Simulation summary

## anatase TiO<sub>2</sub>
DD-RSH-CAM results
computed widest gap near the Fermi level: 4.645 eV
computed gap between filled and empty levels: 4.645 eV
measured: band gap 3.2 eV (anatase, bulk value)

## WZ InAs
HSEsol results
computed widest gap near the Fermi level: 0.566 eV
computed gap between filled and empty levels: 0.566 eV
measured: InAs (wurtzite, P63mc): band gap 0.44 eV (nanostructure, 300 K, polarized photocurrent spectroscopy)